Calculated properties

CoF3 (R-3c); r²SCAN; maximum local spin moment 3.238 μ_B [experimental value: ordered moment = 4.4 μB (for Co, 4.2 K)]
CrAsSiO (P4/nmm); PBEsol+SOC; maximum local spin moment 3.320 μ_B; maximum absolute local orbital moment 0.037 μ_B
Mn3MgSTe3 (C2); HSE06; maximum local spin moment 4.425 μ_B
RuLaBa2O6 (R-3); MGGAC (remark: not the ground state); maximum local spin moment 2.238 μ_B [experimental value: RuLaBa2O6 (P-1): ordered moment = 1.96 μB (powder, for Ru, neutron diffraction)]